Computed values

At the DFT (r2SCAN) level, CuMn7Si13 (Cc) shows a static k value of 72.
According to r2SCAN+rVV10, strontium squarate (P4/m) has a static k value of 8.
At the r2SCAN+rVV10 level, lead(IV) sulfide (I4/mcm) shows a static k value of 59.
At the r2SCAN+rVV10 level, F6KLiSi (P-31c) shows a static k value of 4.
According to DFT (r2SCAN), Rb2GaAlF6 (Fm-3m) has a static k value of 14.
At the DFT (r2SCAN) level, Bi2S4Sn (R-3m) shows a static k value of 144.
At the r2SCAN+rVV10 level, Br4I2Rb2Te (I4/m) shows a static k value of 8.
When Mg2Si (Fm-3m) is measured, the static permittivity is 20 (300 K, quoted from Madelung's handbook). According to hybrid DFT (HSE06), Mg2Si (Fm-3m) has a static k value of 20.